FePd [P4/mmm], keeping the NiFe lattice by r²SCAN+rVV10 => net spin moment 1.60 μ_B/atom; vs expt.: unstrained Fe0.5Pd0.5 (alloy, Fm-3m): saturation moment per atom 1.586 μB
VSn2NbSe8 [P2/m] by PBE+D3(BJ) => net spin moment 0.14 μ_B/atom